C8H15AlN4O8P2 (P-1, triclinic) by r2SCAN+rVV10 → volume 9.5 Å³ per atom
AgAu5Bi (P4/mmm, tetragonal) by r2SCAN meta-GGA → volume 20.4 Å³ per atom
YCuSe2 (P21/c) by r2SCAN meta-GGA → volume 21.1 Å³ per atom
C28H22Br4O4 (P-1) by r2SCAN+rVV10 → volume 10.2 Å³ per atom
RhIr (R-3m, rhombohedral) by r2SCAN meta-GGA → volume 13.9 Å³ per atom
Sc8IrIn3 (P6_3mc, hexagonal) by r2SCAN meta-GGA → volume 22.4 Å³ per atom
Mg5CuAu4 (P4/mmm, tetragonal) by r2SCAN meta-GGA → volume 17.1 Å³ per atom
Ca2ScAg3 (P4/mmm, tetragonal) by r2SCAN meta-GGA → volume 23.2 Å³ per atom
Pd8Pt2Cu (C2/m) by r2SCAN meta-GGA → volume 14.7 Å³ per atom
Cs11Tl6Cl29 (C2/m, monoclinic) by r2SCAN+rVV10 → volume 31.3 Å³ per atom [experiment: volume = 32.17 Å³/atom (diffraction)]
Tl2CaMnI6 (R3, rhombohedral) by r2SCAN+U+rVV10 → volume 39.4 Å³ per atom
C14H10ClN3S (P-1, triclinic) by r2SCAN+rVV10 → volume 11.3 Å³ per atom
LiRhCl4 (P2/m, monoclinic) by r2SCAN+rVV10 → volume 20.0 Å³ per atom
C2HN3 (Cmc2_1, orthorhombic) by r2SCAN meta-GGA → volume 5.8 Å³ per atom
NiRh5Ga6 (C2/m, monoclinic) by r2SCAN meta-GGA → volume 13.3 Å³ per atom
Pb2ReF8 (P-1) by r2SCAN+rVV10 → volume 14.1 Å³ per atom
Sr3Ni2Zn4 (C2/m, monoclinic) by r2SCAN meta-GGA → volume 22.9 Å³ per atom
Ba2MgZnAs4 (I-4m2, tetragonal) by r2SCAN+rVV10 → volume 25.5 Å³ per atom
Na7O2BrCl2 (I4/mmm, tetragonal) by r2SCAN meta-GGA → volume 19.3 Å³ per atom
ScPd5Au2 (Pbam, orthorhombic) by r2SCAN meta-GGA → volume 15.9 Å³ per atom
Na6ZnTe4 (P6_3mc, hexagonal) by r2SCAN+rVV10 → volume 29.4 Å³ per atom
YMgCo (Cmcm, orthorhombic) by r2SCAN meta-GGA → volume 22.0 Å³ per atom
Pd5Au5Al2 (C2/m, monoclinic) by r2SCAN meta-GGA → volume 15.8 Å³ per atom
Fe2AsSe3 (Pm, monoclinic) by r2SCAN meta-GGA → volume 16.5 Å³ per atom